B2 RuAl (Pm-3m): theory against experiment

### Shear modulus
| source | value | notes |
|---|---|---|
| LDA | 119.2 GPa | calculated |
| GGA-PBEsol | 115.5 GPa | calculated |
| r2SCANh | 119 GPa | calculated |
| vdW-DF2 | 87.9 GPa | calculated |
| r2SCAN+D3 | 121 GPa | calculated |
| r2SCAN+rVV10 | 120 GPa | calculated |
| revTPSS | 117 GPa | calculated |
| SevenNet-l3i5 (machine-learned potential) | 64.58 GPa | calculated |
| BEEF-vdW | 105 GPa | calculated |
| GGA-PBE | 107.2 GPa | calculated |
| SevenNet-0 (machine-learned potential) | 57.55 GPa | calculated |
| r²SCAN | 117.2 GPa | calculated |
| AM05 | 117 GPa | calculated |
| HSE06 | 116 GPa | calculated |
| lab | 106 GPa | polycrystal, experimental column of Table 8 |

### Bulk modulus
| source | value | notes |
|---|---|---|
| SevenNet-0 (machine-learned potential) | 177 GPa | calculated |
| revPBE+D3 | 228 GPa | calculated |
| PET-OMAD-S (machine-learned potential) | 204.7 GPa | calculated |
| GGA-PBEsol | 220.6 GPa | calculated |
| PW91 | 204.6 GPa | calculated |
| GGA-PBE | 204 GPa | calculated |
| RPA, on the r2SCAN structure | 207 GPa | calculated |
| HSE06 | 226 GPa | calculated |
| revTPSS | 222 GPa | calculated |
| PET-OMat-S (machine-learned potential) | 194.9 GPa | calculated |
| PET-MAD, Reuss's bound at 300 K, on a structure that the potential relaxed and DFT didn't | 194 GPa | calculated |
| r²SCAN | 223 GPa | calculated |
| PBEsol, Reuss's bound at 300 K, on the crystal relaxed again in that | 212 GPa | calculated |
| LDA | 232.2 GPa | calculated |
| lab | 208 GPa | polycrystal, experimental column of Table 8 |

### Poisson's ratio
| source | value | notes |
|---|---|---|
| GGA-PBE | 0.276 | calculated |
| CHGNet 0.3.0 (machine-learned potential) | 0.395 | calculated |
| optB88-vdW | 0.28 | calculated |
| LAK | 0.277 | calculated |
| SevenNet-0 (machine-learned potential) | 0.353 | calculated |
| vdW-DF-cx | 0.28 | calculated |
| GGA-PBEsol | 0.277 | calculated |
| OFR2 | 0.283 | calculated |
| PET-OMAD-S (machine-learned potential) | 0.292 | calculated |
| LDA | 0.281 | calculated |
| BEEF-vdW | 0.276 | calculated |
| revTPSS | 0.276 | calculated |
| r²SCAN | 0.275 | calculated |
| HSE06 | 0.282 | calculated |
| lab | 0.28 | polycrystal, experimental column of Table 8 |